Computed values

crystal & symmetry & case & functional & remark & theoretical band gap [eV] & experimental value \\
\hline
orthorhombic LuFeO3 & Pnma & on the r2SCAN+U structure & mBJ & - & 2.7 & optical gap = 2.06 eV (orthorhombic perovskite, powder, UV-visible absorbance) \\
Nd$_{2}$Te$_{3}$ & Pnma & - & revPBE+D3 & 4f levels left out & 0.0 & Nd2Te3 (Th3P4 type, I-43d): band gap = 0.6 eV \\
γ-WO$_{3}$ & - & on the r2SCAN structure & HSE06 & - & 2.9 & band gap = 2.7 eV (n-type) \\
Ba5Ta4O15 & P-3m1 & - & HSE06 & - & 4.6 & band gap = 4.5 eV (powder, diffuse reflectance) \\
KDP-type NH$_{6}$AsO$_{4}$ & - & - & PBE0 & - & 7.1 & - \\
scheelite-type BaMoO$_{4}$ & - & on the r2SCAN structure & G₀W₀@r²SCAN & - & 6.6 & band gap = 4.43 eV (Urbach fit of absorption edge) \\
InI & Cmcm & on the r2SCAN+rVV10 structure & PBE0 & - & 2.0 & - \\
Fe$_{2}$Ge$_{3}$ & P-4c2 & - & BEEF-vdW & - & 0.3 & - \\
Cs2MgGe3Se8 & P212121 & - & vdW-DF3-opt2 & - & 1.2 & band gap = 2.04 eV (orthorhombic) \\
YCd$_{4}$O(BO$_{3}$)$_{3}$ & Cm & - & vdW-DF2 & - & 1.8 & - \\
marcasite-type RuSb$_{2}$ & Pnnm & on the r2SCAN structure & HSE06 & - & 0.5 & band gap = 0.29 eV (orthorhombic marcasite-type, single crystal, electrical resistivity) \\
Tl$_{3}$CuNb$_{2}$Se$_{12}$ & P2$_{1}$/c & on the r2SCAN+rVV10 structure & HSE06 with spin-orbit coupling & - & 1.6 & - \\
Ag$_{6}$Mo$_{10}$O$_{33}$ & P-1 & - & r²SCAN0 & - & 4.4 & - \\
CsLaP$_{4}$O$_{12}$ & P2$_{1}$ & on the r2SCAN structure & CAM-B3LYP & - & 10.2 & - \\
orthorhombic BaBr$_{2}$ & - & on the r2SCAN+rVV10 structure & G₀W₀@HSE06 & - & 7.0 & - \\
Rb$_{2}$Cu$_{2}$TiS$_{4}$ & P4$_{2}$/mcm & - & HSE06+D3 & - & 2.6 & band gap = 2.19 eV (optical absorption) \\
Zn$_{3}$In$_{2}$S$_{6}$ & P3m1 & - & r²SCAN+D4 & - & 0.3 & band gap = 2.8 eV (optical absorption) \\
cubic Rb$_{2}$TeI$_{6}$ & - & - & r²SCAN+rVV10, corrected for spin-orbit coupling & - & 1.2 & Rb2TeI6 (P4/mnc): optical gap = 1.43 eV (optical) \\
NaCl-type LuN & - & - & r²SCANh & - & 0.8 & band gap = 1.6 eV (rock-salt) \\
cubic spinel CdIn$_{2}$O$_{4}$ & - & - & r²SCAN0 & - & 3.7 & - \\
In2Te3 & Imm2 & on the r2SCAN+rVV10 structure & r²SCAN0 & - & 1.8 & In2Te3 (F-43m): band gap = 1.2 eV \\
Mn$_{2}$SiO$_{4}$ & Pnma & - & LDA & - & 0.8 & - \\
Cs2AgBiCl6 double perovskite & Fm-3m & - & PBE0 & - & 3.6 & band gap = 2.77 eV (elpasolite (double perovskite), powder, indirect) \\
Ba$_{3}$P$_{3}$O$_{10}$Cl & Pca2$_{1}$ & on the r2SCAN structure & PBE0 & - & 7.8 & - \\